At the MACE-MPA-0 (machine-learned potential) level, AgCo3 (Pm-3m) shows a lowest zone-center optical phonon frequency (negative if imaginary) of 71.12 cm^-1.

At the PBE+D3(BJ) level, In6TeSe2S3 (Cm, monoclinic) shows an enthalpy of formation of -0.5 eV atom⁻¹.

At the r²SCAN level, Ba2CuSe3 (P-6) (at 1.5 GPa) shows a lattice parameter a of 7.438 Å, a lattice parameter c of 4.687 Å, a density ρ of 4.252 g/cm3, a mean NN distance of 2.573 Å, a minimum distance from Ba to its nearest neighbors of 3.066 Å and a distance from Ba to its farthest first-shell neighbor of 3.215 Å.

According to PBE, wurtzite CuCl (P63mc, hexagonal) (+0.8% uniaxial strain along [1-100]) has an electron effective mass of 0.22 m_e. Experimentally, unstrained CuCl (cubic (Td), F-43m) has an electron mass of 0.4 m_e (single crystal).

At the PBE level, CdZnS2 (P-4m2, tetragonal) (-4.5% uniaxial strain along [100], other dimensions held) (remark: without LO-TO splitting) shows a highest optical phonon frequency at Γ of 312 cm^-1.

At the PBE level, ScYSi2O7 (C2, monoclinic) shows a lowest zone-center optical phonon frequency (negative if imaginary) of 121.5 cm^-1.

At the PET-OMat-S (machine-learned potential) level, HfZrMo2O8 (Pmmm, orthorhombic) shows a compression modulus of 251 GPa.

At the PBEsol level, AlB2-type MoB2 shows an average DOS within approximately ±0.2 eV of the Fermi level of 0.495 states/eV per atom and a mean Fermi speed of 6.427 10⁵ m/s.

According to rev-vdW-DF2, P4S5 (P21/m, monoclinic) (at 1 GPa) has a cell volume per atom of 21 Å³ per atom. Measurements on P4S5 (P21/m) at ambient pressure find a volume of 23.20 Å³/atom (diffraction).

At the optB88-vdW level, γ-GaSe (R3m) (+1% biaxial strain in the (0001) plane) (remark: doubtful: the gap is so narrow that the bands may be inverted) shows a m_h* (harmonic average over directions) of 0.109 m_e. When GaSe (phase not stated) is measured, the hole mass is 0.5 m_e (density-of-states, approximate value, p-type, Hall constant).

According to MACE-MPA-0 (machine-learned potential), ScGa2Al3N6 (P3m1, trigonal) has a cell volume per atom of 12 Å³ per atom.

According to GW (G0W0 from PBE), GaAlN2 (P-6m2, hexagonal) has a calculated band-gap energy of 3.0 eV.

According to LDA, bcc Ta has an average DOS within approximately ±0.2 eV of the Fermi level of 1.290 states/eV per atom and a mean Fermi speed of 6.327 10⁵ m/s.

At the PBE+D3(BJ) level, WCrAs2Cl2 (P-6m2) shows a magnetization M of 0.1 Bohr magnetons per atom.

According to rev-vdW-DF2, PbSnBr2I2 (R3m, rhombohedral) has an enthalpy of formation of -1.0 eV atom⁻¹.

According to LDA, LaRu4P12 (Im-3) has an average DOS within approximately ±0.4 eV of the Fermi level of 0.175 states/eV per atom.